HSE06+BSE gives CaNbSbO6 (Cm) a ground-state direct-exciton binding energy of 0.944 eV, a lowest bright exciton energy of 3.719 eV and a n(589 nm) with excitonic effects of 2.071. GGA-PBEsol gives LaY2Cu (P4/mmm) a product of resistivity and electron mean free path, averaged over directions of 11.54 10⁻¹⁶ Ω m², an ab-plane ρ × λ of 9.759 10⁻¹⁶ Ω m², a bulk resistivity × MFP, c direction of 18.16 10⁻¹⁶ Ω m², a polycrystalline Poisson's ratio ν (Hill average) of 0.275, a v_L (polycrystal) of 3.620 km s⁻¹ and a v_t (polycrystal) of 2.017 km s⁻¹. HSE predicts that PbNa2GeS4 (I-42m, #121) has an E_f of -0.81 eV atom⁻¹. r²SCAN predicts that LaLi3Sb2 (P-3m1, #164) has a calculated direct band gap of 1.024 eV. GGA-PBEsol gives Sn3AsO4F3 (R3, #146) an electron effective mass m* of 0.99 m₀. In experiments on unstrained GaFeMn2 (tetragonal Heusler (D0_22-type), I4/mmm), the saturation moment per atom is 0.1775 μB (5 K, magnetometry). PBEsol+SOC predicts that cubic GaFeMn2 ((001) in-plane biaxial strain of -2%) has a magnetization M of 1.35 μ_B/atom. LDA predicts that CuNiTe (F-43m, #216) ((001) in-plane biaxial strain of -1%) has a DOS within ~0.2 eV of E_F of 0.504 states/eV per atom, an avg. Fermi velocity v_F of 6.007 10⁵ m/s, an energy relative to the unstrained structure of 1.115 meV per atom and a mean in-plane normal stress in the tension-positive convention of -1.000 GPa. BEEF-vdW gives Cu4TiLi (F-43m, #216) (same cell size and shape as LiZrCu4) a calculated band gap of 0.00 eV. r2SCAN+rVV10 gives TiNbC2 (Pmm2) (on the lattice of WNbC2) a calculated band gap of 0.00 eV. In experiments on unstrained Y2O3 (cubic, Ia-3), the refractive index is 1.93 (at 589 nm). HSE06+BSE gives A-type Y2O3 (P-3m1, #164) ((0001) in-plane biaxial strain of +1.6%) a n(589 nm) with excitonic effects of 2.173. SevenNet-0+D3(BJ) (machine-learned potential) predicts that Fe2RuOsP8 (C2/m, #12) (remark: without LO-TO splitting) has a top zone-centre optical mode of 426 cm^-1. GGA-PBEsol gives ZnSr4O5 (I4, #79) (remark: without LO-TO splitting) a top zone-centre optical mode of 415 cm^-1. GGA-PBEsol predicts that Co4Ir (R-3m, #166) has a lowest q = 0 optical phonon frequency ν_opt (minus sign if imaginary) of 80.57 cm^-1. r²SCAN gives La2Pd2PBiO2 (P4mm, #99) (P = 10 GPa) a lowest q = 0 optical phonon frequency ν_opt (minus sign if imaginary) of 57.94 cm^-1. Measurements on Ga2S3 (Cc) find a band gap of 3.2 eV. HSE gives Ga2S3 (R-3c) a calculated direct band gap of 1.744 eV. PET-MAD-S 1.6 (machine-learned potential) gives AlTa4Si (I422, #97) an elastic modulus C44 of 109.2 GPa, a polycrystalline Poisson's ratio ν (Hill average) of 0.256, a v_L (polycrystal) of 4.876 km s⁻¹, a v_t (polycrystal) of 2.791 km s⁻¹ and a θ_D from the mean sound velocity of 362.9 K.